Calculated properties

3R-WS₂ (R3m), 2D slab, 3-layer stack by HSE06@PBE (remark: doubtful) => valence band maximum below the vacuum level 5.21 eV; vs experimental value: WS2 (R3m): ionisation energy = 5.74 eV (film, 1 layer)
Sn₃S₂Se₃Te (Cm), 2D slab, 1 layer thick by optB88-vdW => cleavage energy 0.35 J/m2
high-temperature BaGeO₃ (001), 19.3 Å thick layer by PBEsol => surface energy 0.38 J/m2
palmierite-type Sr₃P₂O₈, F-for-O substitution (2-fold site), F doping level: 12.5% by PBEsol => total spin magnetic moment of the cell 1 μ_B, highest spin magnetic moment among all atomic sites 0.257 μ_B
GaSe, sheet by HSE06 => valence band maximum below the vacuum level 6.25 eV
GaB₂N₃ (100) (Imm2), 5.4 Å thick layer by rSCAN (remark: doubtful: it includes the strain energy of another functional's geometry) => surface energy 1.66 J/m2
MgCdZn2O4 (P3m1) by LDA => Hill shear modulus 30.70 GPa, VRH Young's modulus 85.54 GPa, c11 176.9 GPa, c12 109.2 GPa
MoRu3 (P63/mmc), (0001) surface, 6.4 Å film by PBEsol => DOS within ~0.2 eV of E_F 1.142 states/eV per atom